Relaxed structures from a DFT study of Ag on Ge's site in GeSe2 (I-42d)

They can include metastable forms and reference structures, such as a clean host or a free molecule. Learned potentials proposed many of the starting structures, and made any amorphous part.

A periodic cell (AgGe15Se32, charge -1), relaxed in HSE06 with forces of up to 0.12 eV/Å left:
48
Lattice="-11.5864 0 0 0 -11.5864 0 -5.7932 -5.7932 9.6418" pbc="T T T"
Ge -5.778 -11.586 0.076
Ge -11.589 -5.786 0.091
Ge -5.795 -5.795 0.118
Se -10.722 -10.81 1.185
Se -1.421 -7.347 1.186
Se -10.193 -4.238 1.224
Se -0.914 -0.794 1.188
Se -4.358 -10.142 1.303
Se -7.24 -7.262 1.286
Se -4.374 -4.346 1.328
Se -7.215 -1.449 1.284
Ge -11.711 -8.969 2.377
Ge -11.488 -2.603 2.391
Ge -5.822 -8.737 2.496
Ge -5.773 -2.843 2.516
Se -10.121 -7.542 3.361
Se -13.053 -4.051 3.382
Se -9.942 -12.985 3.684
Se -4.353 -12.963 3.695
Se -13.214 -10.186 3.699
Se -7.247 -10.221 3.667
Se -4.443 -7.283 3.739
Se -7.154 -4.303 3.75
Ge -14.44 -14.385 4.837
Ge -8.744 -8.805 4.805
Ge -14.468 -8.62 4.914
Ge -8.714 -2.956 4.915
Se -12.854 -7.105 5.703
Se -10.338 -4.438 5.73
Se -7.48 -7.189 5.973
Se -4.128 -4.385 6.039
Se -7.324 -13.054 6.133
Se -13.002 -13.014 6.117
Se -10.19 -10.151 6.105
Se -4.278 -10.137 6.108
Ge -14.198 -5.84 7.187
Ge -8.959 -5.724 7.178
Ge -14.448 -11.574 7.316
Ge -8.736 -11.579 7.309
Ag -5.81 -5.912 7.996
Se -7.666 -15.867 8.358
Se -15.406 -7.354 8.374
Se -12.908 -15.913 8.473
Se -15.915 -12.989 8.519
Se -13.02 -10.155 8.549
Se -7.244 -10.169 8.5
Se -10.244 -7.255 8.452
Se -10.126 -13.008 8.564

A periodic cell (AgGe15Se32, charge +1), relaxed in DD-RSH-CAM:
48
Lattice="-11.5864 0 0 0 -11.5864 0 -5.7932 -5.7932 9.6418" pbc="T T T"
Ge -5.832 -0.041 0.037
Ge -5.742 -5.831 0.215
Ge -11.64 -5.725 0.155
Se -10.688 -10.898 1.136
Se -1.407 -7.417 1.124
Se -0.877 -0.858 1.134
Se -4.414 -10.129 1.173
Se -7.252 -7.269 1.329
Se -7.263 -1.411 1.312
Se -10.209 -4.285 1.356
Se -4.397 -4.294 1.396
Ge -11.685 -9.043 2.268
Ge -5.824 -8.764 2.477
Ge -11.483 -2.592 2.476
Ge -5.865 -2.839 2.557
Se -10.095 -7.673 3.306
Se -13.064 -3.993 3.504
Se -13.26 -10.243 3.584
Se -4.409 -7.202 3.584
Se -9.957 -12.92 3.73
Se -4.426 -12.928 3.716
Se -7.066 -10.257 3.82
Se -7.229 -4.279 3.809
Ge -14.285 -8.423 4.596
Ge -8.718 -8.89 4.803
Ge -2.941 -14.332 4.865
Ge -8.748 -14.476 4.983
Se -12.683 -6.985 5.489
Se -7.566 -7.109 5.823
Se -10.366 -4.297 5.926
Se -4.217 -4.414 6.005
Se -13.132 -12.848 6.097
Se -10.163 -10.168 6.138
Se -7.323 -13.043 6.21
Se -4.064 -9.448 6.449
Ge -14.173 -5.875 6.91
Ge -8.945 -5.683 7.2
Ge -8.727 -11.569 7.383
Ge -14.395 -11.44 7.49
Ag -5.874 -6.521 7.954
Se -15.239 -7.776 8.073
Se -7.389 -16.06 8.311
Se -10.276 -7.244 8.401
Se -13.238 -16.087 8.545
Se -15.984 -12.843 8.454
Se -10.118 -13.015 8.612
Se -7.301 -10.1 8.599
Se -12.882 -10.108 8.663

A periodic cell (AgGe15Se32, charge -1), relaxed in DD-RSH-CAM:
48
Lattice="-11.5864 0 0 0 -11.5864 0 -5.7932 -5.7932 9.6418" pbc="T T T"
Ge -5.782 -11.586 0.069
Ge -11.593 -5.788 0.091
Ge -5.799 -5.793 0.11
Se -10.727 -10.808 1.188
Se -1.425 -7.348 1.183
Se -10.191 -4.241 1.215
Se -0.904 -0.795 1.196
Se -4.373 -10.144 1.306
Se -7.228 -7.263 1.289
Se -4.381 -4.348 1.322
Se -7.197 -1.452 1.293
Ge -11.717 -8.969 2.373
Ge -11.479 -2.607 2.389
Ge -5.826 -8.739 2.508
Ge -5.764 -2.846 2.528
Se -10.123 -7.55 3.355
Se -13.053 -4.041 3.383
Se -9.94 -12.981 3.677
Se -4.353 -12.95 3.699
Se -13.217 -10.181 3.697
Se -7.247 -10.223 3.679
Se -4.443 -7.281 3.737
Se -7.155 -4.301 3.752
Ge -14.444 -14.38 4.83
Ge -8.75 -8.806 4.804
Ge -14.469 -8.616 4.913
Ge -8.718 -2.956 4.911
Se -12.852 -7.105 5.697
Se -10.338 -4.437 5.727
Se -7.493 -7.185 5.961
Se -4.109 -4.388 6.035
Se -7.33 -13.053 6.126
Se -13.007 -13.014 6.111
Se -10.18 -10.156 6.109
Se -4.264 -10.137 6.112
Ge -14.191 -5.847 7.191
Ge -8.967 -5.724 7.178
Ge -14.445 -11.576 7.321
Ge -8.734 -11.585 7.315
Ag -5.813 -5.919 7.988
Se -7.687 -15.871 8.364
Se -15.389 -7.353 8.389
Se -12.907 -15.908 8.466
Se -15.915 -12.986 8.524
Se -7.248 -10.17 8.504
Se -13.022 -10.149 8.547
Se -10.246 -7.256 8.453
Se -10.128 -13.009 8.568
